{"formula": "Ge8 S1 Se5 Te2", "sg": "Pm", "xc": "PBE0@PBE", "computed Eg^dir [eV]": 1.442}
{"formula": "L12 Fe3Pt", "sg": "Pm-3m", "case": "-1.2% biaxial strain in the (001) plane", "xc": "MEAM (force field)", "strain energy [meV/atom]": 1.768, "avg. in-plane stress (+ = tension) [GPa]": -1.967}
{"formula": "Cs2Rb2NCl", "sg": "Pm", "xc": "PBE+D3(BJ)", "near-Fermi-level density of states (DOS, window half-width ≈ 0.4 eV) [states/eV per atom]": 0.248}
{"formula": "Nb1 S8 Ti2 V1", "sg": "Pmmm", "xc": "r²SCAN", "remark": "doubtful: it includes the strain energy of another functional's geometry", "heat of formation [eV atom⁻¹]": -1.19}
{"formula": "Ge1 Na2 O3", "sg": "Cmc2_1", "case": "+2.25% biaxial strain in the (001) plane", "xc": "GGA-PBEsol", "electron band mass [m0]": 0.42}
{"formula": "Ge1 O2", "sg": "I4_1/amd", "xc": "GGA-PBEsol", "crystallographic density Dx [g/cm3]": 5.518, "average nearest-neighbor distance [Å]": 1.875, "a-axis lattice constant [Å]": 3.722, "unit-cell edge length c [Å]": 9.093, "d_min(Ge–any atom) [Å]": 1.875, "lab value": "Ge1 O2 (α): density = 6.239 g/cm³"}
{"formula": "Al1 As1 B2 P2", "sg": "P3m1", "case": "+3% biaxial strain in the (10-10) plane, other dimensions held", "xc": "r²SCAN", "near-Fermi-level density of states (DOS, window half-width ≈ 0.2 eV) [states/eV per atom]": 0.084, "strain energy [meV/atom]": 24.96, "avg. in-plane stress (+ = tension) [GPa]": 8.311}
{"formula": "ZrSeTe", "case": "sheet", "xc": "LDA", "remark": "doubtful", "E_vac − E_VBM [eV]": 5.56}
{"formula": "B2 CoTi", "xc": "GGA-PBE", "magnetic moment [μB/atom]": 0.00}
{"formula": "Nb1 O6 Pb2 Zr1", "sg": "R3m", "xc": "r²SCAN", "crystallographic density Dx [g/cm3]": 8.200, "average nearest-neighbor distance [Å]": 2.136, "a-axis lattice constant [Å]": 5.813, "unit-cell edge length c [Å]": 14.42, "d_min(Pb–any atom) [Å]": 2.565}
{"formula": "Ca3 O4 V1", "sg": "Pm-3m", "xc": "GGA-PBEsol", "heat of formation [eV atom⁻¹]": -2.62}
{"formula": "As1 B1 Ga1 N1", "sg": "P-6m2", "xc": "PBE+D3(BJ)", "remark": "without LO-TO splitting", "highest phonon wavenumber at q = 0 (without LO–TO splitting) [cm⁻¹]": 908}
{"formula": "C3 Ge2 Sn2 V3", "sg": "P3m1", "case": "on the lattice of Ge2Si3C3Sn2", "xc": "GGA-PBE", "average nearest-neighbor distance [Å]": 2.138, "V-site bond distance averaged over the first neighbor shell [Å]": 2.061}
{"formula": "Cd1 Cl2", "case": "two-dimensional (2D) nanosheet, +3% uniaxial strain in its plane, at right angles to a shortest lattice vector", "xc": "GGA-PBE", "strain energy [meV/atom]": 2.555, "2D uniaxial stress σ (positive in tension) [N/m]": 0.670}
{"formula": "HgCuH2O2", "sg": "P-4m2", "xc": "GGA-PBE", "average volume per atom [Å3/atom]": 11.6}
{"formula": "Ga3 In3 P4 Sb2", "sg": "P3m1", "case": "on the lattice of In3Ga3As4Sb2", "xc": "GGA-PBEsol", "average nearest-neighbor distance [Å]": 2.564, "mean bond length between the P site and its 4 nearest neighbours [Å]": 2.571}
{"formula": "Hf2 K1 La1 O6", "sg": "Amm2", "xc": "SevenNet-l3i5 (machine-learned potential)", "lowest zone-center optical phonon frequency (negative if imaginary) [cm⁻¹]": -27.29}
{"formula": "Nb1 Se3 Te1 W1", "sg": "P3m1", "case": "+1.5% biaxial strain in the (0001) plane", "xc": "optB88-vdW", "near-Fermi-level density of states (DOS, window half-width ≈ 0.2 eV) [states/eV per atom]": 0.596}
{"formula": "Ge1 Pt4 Si3", "sg": "Pm", "xc": "MACE-MPA-0 (machine-learned potential)", "average volume per atom [Å3/atom]": 15.6}
{"formula": "Al1 C2 Ni6 Zn1", "sg": "P4/mmm", "xc": "MACE-MPA-0 (machine-learned potential)", "remark": "without LO-TO splitting", "highest phonon wavenumber at q = 0 (without LO–TO splitting) [cm⁻¹]": 598}
{"formula": "La1 Te3", "sg": "Cmcm", "case": "-1% uniaxial strain along [010]", "xc": "PBE+D3(BJ)", "near-Fermi-level density of states (DOS, window half-width ≈ 0.2 eV) [states/eV per atom]": 0.258, "strain energy [meV/atom]": 0.586, "uniaxial tensile stress (negative in compression) [GPa]": -0.565}
{"formula": "Sn2GeSiO8", "sg": "Pmmm", "case": "-0.8% uniaxial strain along [100]", "xc": "GGA-PBE", "a-axis lattice constant [Å]": 3.008, "b lattice parameter [Å]": 6.557, "unit-cell edge length c [Å]": 6.581, "crystallographic density Dx [g/cm3]": 5.964, "average nearest-neighbor distance [Å]": 1.939, "minimum distance from Si to its nearest neighbors [Å]": 1.885}
{"formula": "Se", "sg": "C2/m", "xc": "GGA-PBE", "remark": "doubtful: the k-mesh, or the interpolation on it, may be too coarse", "near-Fermi-level density of states (DOS, window half-width ≈ 0.2 eV) [states/eV per atom]": 0.149}
{"formula": "Mo1 N2 Nb1", "sg": "P-6m2", "case": "at 15 GPa", "xc": "MACE-MPA-0 (machine-learned potential)", "average volume per atom [Å3/atom]": 10.2}
{"formula": "Mo3 Te8 W1", "sg": "Pmm2", "case": "+2% biaxial strain in the (010) plane, other dimensions held", "xc": "HSE06@PBE", "computed Eg^dir [eV]": 1.229}
{"formula": "O6 Sr2 Ti1 Zr1", "sg": "Amm2", "xc": "MACE-MPA-0+D3(BJ) (machine-learned potential)", "lowest zone-center optical phonon frequency (negative if imaginary) [cm⁻¹]": 68.58}
{"formula": "ZrTiSi4", "sg": "F222", "case": "-1.6% biaxial strain in the (010) plane", "xc": "r²SCAN", "near-Fermi-level density of states (DOS, window half-width ≈ 0.2 eV) [states/eV per atom]": 0.326, "strain energy [meV/atom]": 10.76, "avg. in-plane stress (+ = tension) [GPa]": -7.137}
{"formula": "GeBiSbTe4", "case": "sheet, +4% uniaxial strain in its plane, at right angles to a shortest lattice vector, other dimensions held", "xc": "LDA", "E_vac − E_VBM [eV]": 5.28}
{"formula": "HgAlO2", "sg": "R-3m", "case": "at 4 GPa", "xc": "PET-MAD-S 1.6 (machine-learned potential)", "average volume per atom [Å3/atom]": 11.2}
{"formula": "N3 Nb2 Ti1", "sg": "P4/mmm", "case": "+3.38% shear strain between [110] and [001]", "xc": "GGA-PBEsol", "average nearest-neighbor distance [Å]": 2.140, "minimum distance from Ti to its nearest neighbors [Å]": 2.129, "longest Ti bond length in the first coordination shell [Å]": 2.166}
{"formula": "2H-SnS2", "case": "+3% biaxial strain in the (0001) plane, other dimensions held", "xc": "PBE+D3(BJ)", "strain energy [meV/atom]": 18.70, "avg. in-plane stress (+ = tension) [GPa]": 4.187}
{"formula": "B1 CrN", "xc": "MS2", "remark": "not the ground state", "near-Fermi-level density of states (DOS, window half-width ≈ 0.2 eV) [states/eV per atom]": 0.566, "average electron speed at the Fermi level [10⁵ m/s]": 2.355, "spin polarization around the Fermi energy [%]": 74.15, "maximum local spin moment [μB]": 2.710, "lab value": "ordered moment = 2.4 μB (for Cr, in the orthorhombic phase below the Néel point, by neutron diffraction)"}